r2SCAN run on Zn8Ba3 [Immm, no. 71] finished: bulk modulus K = 37 GPa
r2SCAN run on TbNi12B6 [R-3m] finished: bulk modulus K = 215 GPa
r2SCAN run on AlCo2Y2 [Immm, no. 71], treated as non-magnetic finished: bulk modulus K = 98 GPa
PBEsol run on zinc-blende FeN finished: bulk modulus K = 299 GPa; vs experiment: FeN (P63/mmc): bulk modulus = 185 GPa (single crystal, single-crystal synchrotron XRD in a diamond anvil cell)
r2SCAN run on TiTaSi [Fddd] finished: bulk modulus K = 190 GPa
r2SCAN run on TiSc2N3 [P-3m1, no. 164] finished: bulk modulus K = 240 GPa
r2SCAN run on Ga4Pt6La [P-6m2, no. 187] finished: bulk modulus K = 175 GPa
r2SCAN run on Sr3CaO4 [Pm-3m] finished: bulk modulus K = 98 GPa
r2SCAN run on MgZrB2O6 [R-3, no. 148] finished: bulk modulus K = 149 GPa
r2SCAN run on Co5V [Cmmm, no. 65] finished: bulk modulus K = 187 GPa
r²SCAN+rVV10 run on InCuSiTe4 [I-4, no. 82] finished: bulk modulus K = 38 GPa
r2SCAN run on Os2TaMg [Fm-3m, no. 225] finished: bulk modulus K = 245 GPa
r2SCAN run on V5As3 [P63/mcm, no. 193] finished: bulk modulus K = 122 GPa
r2SCAN run on AlRb3O3 [C2/m, no. 12] finished: bulk modulus K = 42 GPa
r2SCAN run on Mo2NbTi2 [R-3m, no. 166] finished: bulk modulus K = 178 GPa
r2SCAN run on shandite-type In2Ni3S2 finished: bulk modulus K = 87 GPa